Calculated properties

With LDA, we obtain for W2S3Te in P3m1 (remark: doubtful: it includes the strain energy of another functional's geometry) a formation energy of -0.75 eV/atom.
Calculations on ordered In0.75Ga0.25Se in P3m1, no. 156 (-2% uniaxial deformation along [1-100]) with PBE0@PBE yield a calculated smallest direct gap of 1.765 eV.
With HSE06@PBE, we obtain for rosiaite-type strontium metaantimonate a calculated smallest direct gap of 4.922 eV.
Calculations on ordered Ge1.5Si1.5N4 in P-6, no. 174 (-0.5% uniaxial deformation along [0001]) with PBEsol yield a lattice constant a of 7.843 Å, a lattice constant c of 2.980 Å, a density of 4.333 g/cm³, a mean distance to the nearest neighbour of 1.764 Å, a shortest distance from N to its first shell of neighbours of 1.736 Å and a longest distance from N to its first shell of neighbours of 1.856 Å.
Calculations on BaSr2Hf3O9 in P4/mmm, no. 123 with PBEsol yield a calculated smallest direct gap of 3.887 eV.
With HSE06@PBE, we obtain for In2GaAlN4 in P3m1, no. 156 a calculated band gap of 1.54 eV.
Calculations on RuNiSi2 in P21, no. 4 (-2.4% (001) biaxial strain) with PBEsol yield a lattice constant a of 4.450 Å, a lattice constant b of 4.492 Å, a lattice constant c of 4.672 Å, a density of 7.680 g/cm³, a mean distance to the nearest neighbour of 2.344 Å and a shortest distance from Ni to its first shell of neighbours of 2.360 Å.
Calculations on Co4MnSbO8 in C2/m, no. 12 with PBE+U yield a calculated gap between filled and empty bands at the mesh's k-points, which can be wider than the band gap (0 if under 0.1 eV) of 0.25 eV.
With r2SCAN, we obtain for Sr2SnPbO6 in P4/mmm, no. 123 a formation energy of -2.12 eV/atom.
Calculations on ZrSiGe2 in P-4m2 with r2SCAN yield a formation energy of 0.28 eV/atom.
Calculations on sodium yttrium fluoride in R-3m, no. 166 with PBE yield an elastic constant C33 of 61.95 GPa, an elastic constant C44 of 26.43 GPa, a Poisson's ratio (Hill average) of 0.249, a longitudinal speed of sound in a polycrystal of 5.005 km/s, a transverse speed of sound in a polycrystal of 2.893 km/s and an elastic Debye temperature of 391.8 K.
Calculations on fluorite-type zirconium dihydride with rSCAN yield a volume of 9.1 Å³/atom. When ZrH2 (I4/mmm) is measured, the volume is 9.09 Å³/atom (diffraction).
With Stillinger-Weber (force field), we obtain for ordered ZnSe0.25Te0.75 in Pmm2, no. 25 a bulk modulus of 64 GPa.
With vdW-DF, we obtain for B2 LaIn a volume of 33.0 Å³/atom.
With AM05, we obtain for MnFe2Co4Ni5 in Pmmm, no. 47 (under 12 GPa pressure) a density of states within about 0.4 eV of the Fermi level of 1.083 states/eV per atom, a spin polarisation near the Fermi level of -6.54 % and a largest spin moment on one atom of 2.611 μB.
With PBEsol, we obtain for ordered Sc0.5In0.5N in R-3m, no. 166 (remark: without LO-TO splitting) a highest zone-center phonon frequency of 581 cm-1.